HSE06 run on orthorhombic NiP₂TeO₉ [Pnma, #62] finished: calculated minimum direct energy gap = 3.23 eV, calculated band-gap energy (incl. SOC) = 3.20 eV
r2SCAN run on monoclinic intermetallic Rh₆Pt [C2/m, #12] finished: N_4d(E_F) of Rh in states/(eV·Rh atom) = 1.32, N_5d(E_F) of Pt in states/(eV·Pt atom) = 0.88
HSE06 run on Cs2NpO2Cl4 [C2/m] finished: calculated minimum direct energy gap = 3.48 eV
r2SCAN run on cubic intermetallic TiIrPdCu [F4̄3m, #216] finished: average Bader volume per Ti atom = 8.8 Å^3, average Bader volume per Ir atom = 19.8 Å^3, average Bader volume per Pd atom = 16.3 Å^3, average Bader volume per Cu atom = 11.0 Å^3
r²SCAN shifted to the HSE06 gap run on orthorhombic LiZn(CO₃)(OH) [Pmn2₁, #31] finished: direct absorption onset at α = 1 μm⁻¹ = 6.69 eV, calculated excess of the optical onset over the energy gap = 0.77 eV, direct absorption onset at α = 10 μm⁻¹ = 7.55 eV, α at 589 nm (direct transitions only) = 0.00 per μm, ideal solar cell efficiency for a 0.5 μm thick absorber with direct absorption only = 0.0 %
r2SCAN run on orthorhombic intermetallic CaRuGa₂ [Pnma, #62] finished: ΔE_f = -0.5 eV/atom
r²SCAN+rVV10 run on tetragonal potassium manganese sulfide K₄MnS₄ [P4₂/nmc, #137] finished: manganese site moment = 2.74 μB, sulfur site moment = -0.03 μB
r2SCAN run on triclinic NaNpO₆As [P1̄, #2] finished: ΔE_f = -2.3 eV/atom
r2SCAN run on CaNiPdAl5 [Imm2] finished: single-crystal elastic constant C11 = 136 GPa, single-crystal elastic constant C12 = 63.1 GPa, single-crystal elastic constant C13 = 49.0 GPa, single-crystal elastic constant C22 = 166 GPa, single-crystal elastic constant C23 = 69.5 GPa, single-crystal elastic constant C33 = 143 GPa
HSE06 run on trigonal Zn₃P₂S₈ [P3̄m1, #164] finished: calculated minimum direct energy gap = 2.98 eV, calculated band-gap energy (incl. SOC) = 2.95 eV; vs expt.: Zn3P2S8 (P-4n2): band gap 3.12 eV (optical); Zn3P2S8 (cubic): band gap 3.3 eV
r²SCAN shifted to the HSE06 gap run on tetragonal lithium mercury indium fluoride Li₂HgInF₈ [I4̄m2, #119] finished: calculated excess of the optical onset over the energy gap = 0.00 eV, direct absorption onset at α = 10 μm⁻¹ = 1.99 eV, ideal solar cell efficiency for a 0.5 μm thick absorber with direct absorption only = 23.2 %
r²SCAN + spin-orbit coupling run on tetragonal rubidium gold hydride RbAuH₃ [I4/mmm, #139] finished: magnitude of the valence-band spin splitting = 0.00 meV, spin-splitting coefficient α_VB = 0.00 eV Å, energy separation of the spin-split conduction bands = 0.00 meV, conduction band spin splitting parameter α_c = 0.00 eV Å